Computed values

Task: estimate the DFT-PBEsol result for Ga<sub>3</sub>AlSb<sub>2</sub>As<sub>2</sub> (Pmm2).
Answer: mean atomic volume 25.6 Å^3/atom

Q: What does DFT-PBEsol give for Mo<sub>6</sub>RhNi (Pm-3)?
A: The mean atomic volume is 14.5 Å^3/atom.

Task: estimate the PET-MAD-S 1.6 (machine-learned potential) result for Cs<sub>2</sub>PoI<sub>6</sub> (I4/m) (+1.5% biaxial strain in the (001) plane).
Answer: mean atomic volume 48.1 Å^3/atom
As measured, unstrained Cs2PoI6 (Fm-3m) has a volume of 45.52 Å³/atom (diffraction).

Task: estimate the AM05 result for Y2Ni2Sn (Immm).
Answer: mean atomic volume 19.3 Å^3/atom

Task: estimate the r2SCAN+SOC result for In<sub>3</sub>AsSb<sub>2</sub> (P3m1).
Answer: mean atomic volume 32.9 Å^3/atom

Task: estimate the DFT-HSE06 result for HgSn3S2Te2 (Cm).
Answer: mean atomic volume 31.5 Å^3/atom

Task: estimate the DFT-PBEsol result for Y<sub>2</sub>InSc<sub>3</sub>O<sub>6</sub> (C2/m).
Answer: mean atomic volume 16.0 Å^3/atom

Q: What does DFT-HSE06 give for CsCl-type RhIn (-1.6% biaxial strain in the (110) plane)?
A: The mean atomic volume is 16.1 Å^3/atom.
Experiment gives unstrained RhIn (Pm-3m) a volume of 16.32 Å³/atom (diffraction).

Task: estimate the DFT-PBEsol result for BaZrCu (P4/nmm).
Answer: mean atomic volume 26.3 Å^3/atom

Task: estimate the DFT-PBEsol result for Y<sub>2</sub>ZnIn (Fm-3m) (+0.5% biaxial strain in the (110) plane).
Answer: mean atomic volume 24.0 Å^3/atom

Task: estimate the DFT-HSE06 result for CuNb2S5O (P1) (+1.5% uniaxial strain along [010]).
Answer: mean atomic volume 21.7 Å^3/atom

Q: What does BEEF-vdW give for Al3SbTe2 (C2/m)?
A: The mean atomic volume is 25.0 Å^3/atom.

Q: What does r2SCAN+rVV10 give for ordered Hf<sub>0.5</sub>Zr<sub>0.5</sub>Ag<sub>5</sub> (I4/mmm)?
A: The mean atomic volume is 17.7 Å^3/atom.

Q: What does DFT-HSE06 give for Zr<sub>2</sub>As (I4/mmm) (+2% uniaxial strain along [001])?
A: The mean atomic volume is 19.7 Å^3/atom.

Task: estimate the DFT-PBEsol result for BaPdHgGa (R3m).
Answer: mean atomic volume 25.2 Å^3/atom

Task: estimate the MACE-MPA-0 (machine-learned potential) result for WSi<sub>3</sub>C<sub>4</sub> (Amm2) (-1.5% biaxial strain in the (001) plane).
Answer: mean atomic volume 11.1 Å^3/atom

Q: What does DFT-PBEsol give for AuZnGa (P-62m)?
A: The mean atomic volume is 16.3 Å^3/atom.

Task: estimate the SCAN+rVV10 result for In<sub>2</sub>B<sub>3</sub>As<sub>2</sub>Sb<sub>3</sub> (Imm2).
Answer: mean atomic volume 21.7 Å^3/atom

Task: estimate the DFT-r2SCAN result for ordered GaP<sub>0.25</sub>As<sub>0.75</sub> (Amm2).
Answer: mean atomic volume 22.1 Å^3/atom

Q: What does optPBE-vdW give for MgCuIn (F-43m)?
A: The mean atomic volume is 20.8 Å^3/atom.

Q: What does DFT-PBEsol give for YTeH (P-6m2)?
A: The mean atomic volume is 18.7 Å^3/atom.

Task: estimate the PET-MAD-S 1.6 (machine-learned potential) result for La<sub>3</sub>O<sub>4</sub>At (P4/mmm).
Answer: mean atomic volume 21.3 Å^3/atom

Q: What does DFT-r2SCAN give for Ca<sub>2</sub>LaNbO<sub>6</sub> (R3)?
A: The mean atomic volume is 14.4 Å^3/atom.

Q: What does PET-OMat-S (machine-learned potential) give for beta-Si<sub>3</sub>N<sub>4</sub> (-2% uniaxial strain along [0001])?
A: The mean atomic volume is 10.5 Å^3/atom.
In experiments on unstrained Si3N4 (P63/m), the volume is 10.40 Å³/atom (295 K, diffraction).

Q: What does DFT-r2SCAN give for LuF<sub>3</sub> (Pm-3m) (started as Pm-3m)?
A: The mean atomic volume is 19.4 Å^3/atom.

Q: What does DFT-r2SCAN give for TiTaAuC (R3m)?
A: The mean atomic volume is 14.3 Å^3/atom.

Q: What does DFT (LDA) give for NbRh<sub>2</sub>Al<sub>3</sub> (P4/mmm)?
A: The mean atomic volume is 14.0 Å^3/atom.

Task: estimate the rSCAN result for PbS<sub>2</sub> (Pnnm).
Answer: mean atomic volume 28.0 Å^3/atom

Q: What does HISS give for AuIn<sub>2</sub> (Fm-3m) (-1.6% uniaxial strain along [111])?
A: The mean atomic volume is 23.2 Å^3/atom.
When unstrained AuIn2 (Fm-3m) is measured, the volume is 22.91 Å³/atom (diffraction).

Q: What does GFN1-xTB (tight binding) give for B<sub>4</sub>P<sub>2</sub>AsSb (P-4m2)?
A: The mean atomic volume is 13.3 Å^3/atom.

Task: estimate the DFT (LDA) result for MnAgF6 (R-3) (remark: doubtful).
Answer: mean atomic volume 11.4 Å^3/atom

Task: estimate the DFT-r2SCAN result for Hg<sub>3</sub>ZnS<sub>2</sub>Te<sub>2</sub> (Pmm2) (+1.2% biaxial strain in the (001) plane).
Answer: mean atomic volume 28.9 Å^3/atom